Computed values

Hg3AsSe4Br in P63mc, #186
functional: r2SCAN+rVV10 shifted to the HSE06 gap
ordinary refractive index at 589 nm: 3.55
index of refraction for c-polarized light (589 nm): 2.92

NaCuPaS3 in Cmcm, #63
functional: r2SCAN shifted to the HSE06 gap
refractive index at 589 nm for light polarized along a: 2.68
refractive index n along [010] at λ = 589 nm: 2.32
index of refraction for c-polarized light (589 nm): 2.67

(NH4)2Ni(H2P2O7)2·2H2O in P-1, #2
functional: r2SCAN+U+rVV10 shifted to the HSE06 gap
refractive index n at 40° from [100] (λ = 589 nm): 1.54
real part of the refractive index at 589 nm with the electric field 45° off the b axis: 1.56
index of refraction at 589 nm for light polarized 19° from the c-axis: 1.59

La2GaAlO6 in C2/m
functional: r2SCAN shifted to the HSE06 gap
RI (589 nm, ⊥ bc plane): 2.06
refractive index n along [010] at λ = 589 nm: 2.07
index of refraction for c-polarized light (589 nm): 2.10

K2Mn3F8 in C2/m, #12
functional: r2SCAN+U shifted to the HSE06 gap
principal refractive index at 589 nm (axis close to the bc-plane normal): 1.42
index of refraction at 589 nm for light polarized 4° from the c-axis: 1.43
refractive index n along [010] at λ = 589 nm: 1.43

BiMoO4F in P21/c, #14
functional: r2SCAN shifted to the HSE06 gap + SOC
index of refraction at 589 nm for light polarized 31° from the c-axis: 2.19
refractive index n along [010] at λ = 589 nm: 2.26
refractive index n at 55° from [100] (λ = 589 nm): 2.28

Sr2BiCmO6 in P21/c
functional: r2SCAN shifted to the HSE06 gap
refractive index (589 nm, nearly ⊥ ab plane): 2.27
refractive index n at 22° from [100] (λ = 589 nm): 2.29
real part of the refractive index at 589 nm with the electric field 21° off the b axis: 2.30

CdMnI4 in C2/m, #12
functional: r2SCAN+U+rVV10 shifted to the HSE06 gap
RI (589 nm, ⊥ bc plane): 2.27
refractive index n along [010] at λ = 589 nm: 2.32
index of refraction for c-polarized light (589 nm): 2.33

Cs2Ag2PaSe4 in C2/m, #12
functional: r2SCAN+rVV10 shifted to the HSE06 gap
refractive index (589 nm, nearly ⊥ ab plane): 2.34
refractive index n along [010] at λ = 589 nm: 2.45
refractive index n at 8° from [100] (λ = 589 nm): 2.51

cerous bromide in P63/m, #176
functional: r2SCAN+U shifted to the HSE06 gap
ordinary refractive index at 589 nm: 1.93
index of refraction for c-polarized light (589 nm): 1.98
expt.: refractive index = 2.09 (at 380 nm), refractive index = 2.12 (at 633 nm, Pfund's method)

Ca2ZrSi4O12 in P21/m
functional: r2SCAN shifted to the HSE06 gap
refractive index n along [010] at λ = 589 nm: 1.65
refractive index (589 nm, nearly ⊥ ab plane): 1.66
refractive index n at 4° from [100] (λ = 589 nm): 1.66
expt.: Ca2ZrSi4O12 (phase not stated): refractive index = 1.658 (at 589 nm, greatest principal value)

Ag2BiGaS4 in Pmn21, #31
functional: r2SCAN shifted to the HSE06 gap + SOC
refractive index at 589 nm for light polarized along a: 4.16
refractive index n along [010] at λ = 589 nm: 2.96
index of refraction for c-polarized light (589 nm): 3.28

K3AlSe3 in P21/c, #14
functional: r2SCAN+rVV10 shifted to the HSE06 gap
refractive index n at 52° from [100] (λ = 589 nm): 2.04
refractive index n along [010] at λ = 589 nm: 2.04
index of refraction at 589 nm for light polarized 14° from the c-axis: 2.07

LiPaI6 in C2, #5
functional: r2SCAN+rVV10 shifted to the HSE06 gap
refractive index n at 9° from [100] (λ = 589 nm): 2.35
refractive index n along [010] at λ = 589 nm: 2.39
refractive index (589 nm, nearly ⊥ ab plane): 2.39

ZnBe3O4 in I-42m, #121
functional: r2SCAN shifted to the HSE06 gap
ordinary refractive index at 589 nm: 1.77
index of refraction for c-polarized light (589 nm): 1.76

YIn2AlS6 in C2/c
functional: r2SCAN+rVV10 shifted to the HSE06 gap
index of refraction at 589 nm for light polarized 19° from the c-axis: 2.42
refractive index n at 41° from [100] (λ = 589 nm): 2.50
refractive index n along [010] at λ = 589 nm: 2.52

Cs2NiRh2Se4 in Fmmm
functional: r2SCAN+rVV10 shifted to the HSE06 gap
refractive index at 589 nm for light polarized along a: 2.84
refractive index n along [010] at λ = 589 nm: 2.60
index of refraction for c-polarized light (589 nm): 2.65

Rb4U3O8(AsO4)2 in P21/m
functional: r2SCAN shifted to the HSE06 gap + SOC
refractive index n along [010] at λ = 589 nm: 1.81
index of refraction at 589 nm for light polarized 3° from the c-axis: 1.84
principal refractive index at 589 nm (axis close to the bc-plane normal): 1.85

Sr(SH)2·2H2O in C2/m, #12
functional: r2SCAN+rVV10 shifted to the HSE06 gap
principal refractive index at 589 nm (axis close to the bc-plane normal): 1.76
index of refraction at 589 nm for light polarized 4° from the c-axis: 1.81
refractive index n along [010] at λ = 589 nm: 1.82

PbN2Br2 in C2/m, #12
functional: r2SCAN shifted to the HSE06 gap + SOC
refractive index (589 nm, nearly ⊥ ab plane): 1.99
refractive index n along [010] at λ = 589 nm: 2.10
refractive index n at 7° from [100] (λ = 589 nm): 2.14

C14H22CoN4O12 in P-1, #2
functional: r2SCAN+rVV10 shifted to the HSE06 gap
refractive index n at 18° from [100] (λ = 589 nm): 1.48
index of refraction at 589 nm for light polarized 53° from the c-axis: 1.70
real part of the refractive index at 589 nm with the electric field 38° off the b axis: 1.79

PbAl(OH)2F3 in P-1
functional: r2SCAN+rVV10 shifted to the HSE06 gap
refractive index n at 5° from [100] (λ = 589 nm): 1.71
index of refraction at 589 nm for light polarized 6° from the c-axis: 1.72
n(589 nm, E nearly ⊥ ac): 1.73

Rb2Mn(SO4)2·6H2O in P21/c, #14
functional: r2SCAN+U shifted to the HSE06 gap
principal refractive index at 589 nm (axis close to the bc-plane normal): 1.50
refractive index n along [010] at λ = 589 nm: 1.51
index of refraction at 589 nm for light polarized 5° from the c-axis: 1.52
expt.: refractive index = 1.4725 (single crystal, at 718 nm, least principal value)

Rb3AgMg2Cl8 in P-3m1, #164
functional: r2SCAN+rVV10 shifted to the HSE06 gap
ordinary refractive index at 589 nm: 1.63
index of refraction for c-polarized light (589 nm): 1.65

Na6CoS4 in P63mc, #186
functional: r2SCAN shifted to the HSE06 gap
ordinary refractive index at 589 nm: 1.95
index of refraction for c-polarized light (589 nm): 1.94

NaAgSnCl6 in P-31c, #163
functional: r2SCAN+rVV10 shifted to the HSE06 gap
ordinary refractive index at 589 nm: 1.95
index of refraction for c-polarized light (589 nm): 1.97

LiMoBr6 in C2/m, #12
functional: r2SCAN+U+rVV10 shifted to the HSE06 gap
refractive index n along [010] at λ = 589 nm: 1.59
principal refractive index at 589 nm (axis close to the bc-plane normal): 2.14
index of refraction at 589 nm for light polarized 4° from the c-axis: 2.79

C12H19BO3 in P-1, #2
functional: r2SCAN+rVV10 shifted to the HSE06 gap
index of refraction at 589 nm for light polarized 50° from the c-axis: 1.54
refractive index n at 30° from [100] (λ = 589 nm): 1.74
real part of the refractive index at 589 nm with the electric field 45° off the b axis: 1.83

KTl2PuF6 in C2/m
functional: r2SCAN shifted to the HSE06 gap
refractive index n along [010] at λ = 589 nm: 1.67
refractive index (589 nm, nearly ⊥ ab plane): 1.68
refractive index n at 9° from [100] (λ = 589 nm): 1.71

Cs2EuBr4 in I4/mmm, #139
functional: r2SCAN+rVV10 shifted to the HSE06 gap
ordinary refractive index at 589 nm: 1.68
index of refraction for c-polarized light (589 nm): 1.66

MgB9N in R-3m, #166
functional: r2SCAN shifted to the HSE06 gap
ordinary refractive index at 589 nm: 2.71
index of refraction for c-polarized light (589 nm): 2.82

HfSe3 in P21/m
functional: r2SCAN+rVV10 shifted to the HSE06 gap
refractive index along c* at a wavelength of 589 nm: 3.00
refractive index n along [010] at λ = 589 nm: 3.76
refractive index at 589 nm for light polarized along a: 4.14